First-principles data

compound, space group, system, theory, remark, result, measured
coloradoite (HgTe), -, -, LDA, doubtful: it includes the strain energy of another functional's geometry, energy difference ΔE with respect to the P3121 phase -38.29 meV/atom, -
beta-Ga2O3, C2/m, +1% uniaxial strain along [010], PBEsol, -, V/N 10.6 Å³/atom, "unstrained Ga2O3 (C2/m): volume 10.44 Å³/atom (273 K, diffraction)"
trigonal O8PbSiTi2, P3m1, external pressure of 1 GPa, PBEsol, -, V/N 23.9 Å³/atom, -
orthorhombic MoSi6W2, C222, +1% (100) biaxial strain, PET-OMAD-S (machine-learned potential), -, E_strained − E_unstrained 3.796 meV/atom; mean in-plane stress (negative in compression) 4.445 GPa, -
monoclinic AlCd3GaO8Sn, Cm, "(010) biaxial strain, ε_∥ = +2%, ε_⊥ = 0", PBE, -, mean NN distance 2.051 Å; shortest Al–neighbor distance in the first coordination shell 1.926 Å; distance from aluminum to the furthest atom in its first coordination sphere 1.961 Å, -
hexagonal Fe2SSe, P-6m2, external pressure of 4 GPa, PET-OMAD-S (machine-learned potential), -, V/N 12.4 Å³/atom, -
monoclinic O4SiSn, P2_1, -1.6% (100) biaxial strain, PBE, -, cell parameter a 7.694 Å; b 7.466 Å; lattice constant c 7.476 Å; density 3.260 g/cc; mean NN distance 1.743 Å; shortest Si–neighbor distance in the first coordination shell 1.625 Å, -
spinel CdCr2S4, -, "(001) biaxial strain, ε_∥ = +1%, ε_⊥ = 0", PET-OMat-S (machine-learned potential), -, wavenumber of the lowest-lying optical phonon at the Brillouin zone centre (negative if imaginary) 81.26 1/cm, -
FeRh2Pd, P4mm, -, PBE, -, density 10.92 g/cc; mean NN distance 2.655 Å; cell parameter a 2.718 Å; lattice constant c 7.579 Å; average of the 12 shortest interatomic distances from the Rh site 2.711 Å, -
α-quartz O2Si, P3_221, +2% axial strain in the [0001] direction, PBEsol, without LO-TO splitting, highest Γ-point phonon frequency 1146 1/cm, "unstrained O2Si (P3221): highest zone-centre phonon 1157 cm⁻¹ (1.5 K, infrared reflectivity fit)"
rhombohedral HgSSeZn, R3m, "(0001) biaxial strain, ε_∥ = +3%, ε_⊥ = 0", PBE, -, calculated band gap 0.00 eV, -
tetragonal CuO2Zn, P4mm, -, LDA, -, ΔE_f -0.89 eV atom⁻¹, -